LaTiCu2Ni2 (P-3m1, #164) by HSE06 => computed band gap 0.0 eV
sulfurous anhydride (Aea2, #41), [100] axis strained uniaxially by +0.8% by HSE06+D3 (remark: doubtful: two programs disagree under rev-vdW-DF2) => volume 19 Å³ per atom [measured: unstrained SO2 (Aea2): volume 18.45 Å³/atom (143 K, diffraction)]
AgAu4SbSn2 (Pmm2, #25) by PBEsol => density of states within about 0.2 eV of the Fermi level 0.330 states/eV per atom
Yb4As2O (I4/mmm) by HSE06+BSE => median energy of the optical transitions 3.979 eV
CaAuAl (Pnma, #62) by WC (remark: doubtful: it includes the strain energy of another functional's geometry) => formation energy -0.7 eV per atom
LaPt2Zn2 (I4/mmm, #139) by PBEsol => formation energy -0.8 eV per atom
Nb2Ti2BiSb (I4mm, #107), cell parameters taken from Hf2Ti2BiSb by TPSS => density of states within about 0.2 eV of the Fermi level 0.895 states/eV per atom
Ag3Al5 (Cm, #8) by HSE06 => volume 17 Å³ per atom
MgO (Pm-3m), at 8 GPa by PBEsol => mean electron effective mass 0.30 electron masses
NaCaCoH6 (F-43m, #216) by PBEsol => mean electron effective mass 0.67 electron masses
MgS (P63mc) by PBEsol => hole mass (harmonic mean over directions) 0.745 m_e
Cs2TaOCl5 (I4mm, #107) by HSE06 => mean electron effective mass 1.78 electron masses
Sc3GaO (Pm-3m) by MACE-MPA-0 (machine-learned potential) => volume 17 Å³ per atom
Mg7FeO8 (P4/mmm, #123) by PBEsol => formation energy -2.6 eV per atom
B2 CoFe (Pm-3m, #221) by HSE06 => density of states within about 0.2 eV of the Fermi level 0.159 states/eV per atom, spin polarisation near the Fermi level 46.91 %, largest spin moment on one atom 3.290 μB [measured: ordered moment 2.8 μB (for Fe, ordered alloy, approximate, neutron diffraction and magnetization)]
C8H4Cr2Se8P2 (Cmce, #64) by rVV10 => computed band gap 0.7 eV